First-principles data

* SbAsO4, two-dimensional (2D) nanosheet: r²SCAN lattice constant a 4.855 Å, lattice constant b 6.980 Å, mean distance to the nearest neighbour 1.745 Å, height between the outermost atoms 3.293 Å, mean distance from As to its 4 nearest neighbours 1.700 Å
* Co2Si (Pnma), Cu substituting for Co (site 1 of 2), 1 in 16: r²SCAN lattice constant a 4.872 Å, lattice constant b 3.703 Å, lattice constant c 6.999 Å, mean distance from the doped site to its 13 nearest neighbours 2.531 Å, change in volume per atom 0.827 %
* wurtzite AlN (P63mc): PBEsol lattice constant a 3.114 Å, lattice constant c 4.984 Å, density 3.253 g/cm³, mean distance to the nearest neighbour 1.891 Å, mean distance from Al to its 4 nearest neighbours 1.894 Å; vs measured: a = 3.111, c = 4.978 Å (wurtzite, 298 K), density 3.26 g/cm³ (point group 6mm)
* In2Al4NP5 (P1): r²SCAN lattice constant a 3.827 Å, lattice constant b 6.660 Å, lattice constant c 10.22 Å
* La2CdSnO6 (P2_1/c): PBEsol lattice constant a 8.299 Å, lattice constant b 5.694 Å, lattice constant c 5.975 Å, density 7.115 g/cm³, mean distance to the nearest neighbour 2.145 Å, β of the conventional cell 90.18 °
* HfZrS2Te2 (Pm): PBE+D3(BJ) lattice constant a 6.486 Å, lattice constant b 3.721 Å, lattice constant c 12.74 Å
* In2AlN3 (Cmc2_1): PBEsol lattice constant a 3.366 Å, lattice constant b 17.66 Å, lattice constant c 5.499 Å
* 2H-MoSe2 (P63/mmc), Sb substituting for Mo, 1 in 8: r2SCAN+D3(BJ) lattice constant a 3.391 Å, lattice constant c 12.83 Å, mean distance from the doped site to its 6 nearest neighbours 2.667 Å, change in volume per atom 4.105 %
* ordered In0.4Ga0.6As (Cm), Pb substituting for In (site 1 of 2), 1 in 6: PBEsol lattice constant a 7.202 Å, lattice constant b 4.156 Å, lattice constant c 17.05 Å, mean distance from the doped site to its 4 nearest neighbours 2.710 Å, change in volume per atom 1.460 %
* CsK3Hg4Sb4 (P2/m): PBE lattice constant a 8.503 Å, lattice constant b 4.908 Å, lattice constant c 10.87 Å, β of the conventional cell 90.21 °
* In5P4As (Cm): PBEsol lattice constant a 7.250 Å, lattice constant b 4.186 Å, lattice constant c 17.26 Å
* SrCu2O2 (I4_1/amd): PBE lattice constant a 5.544 Å, lattice constant c 9.887 Å; vs measured: a = 5.48, c = 9.82 Å
* FeSb3 (Im-3): PBE lattice constant a 9.183 Å; vs measured: a = 9.212 Å (skutterudite)
* V2W3 (C2/m): PBEsol lattice constant a 12.60 Å, lattice constant b 4.352 Å, lattice constant c 2.699 Å, density 14.81 g/cm³, mean distance to the nearest neighbour 2.610 Å, β of the conventional cell 98.08 °
* ordered W0.25Mo0.75S2 (Pmm2): PBE+D3(BJ) lattice constant a 3.149 Å, lattice constant b 12.09 Å, lattice constant c 5.457 Å
* TiNbAlC (P-6m2), Sn substituting for Al (next to 6 Al and 6 Nb), 1 in 8: r²SCAN lattice constant a 3.074 Å, lattice constant c 13.96 Å, mean distance from the doped site to its 12 nearest neighbours 2.994 Å, change in volume per atom 0.904 %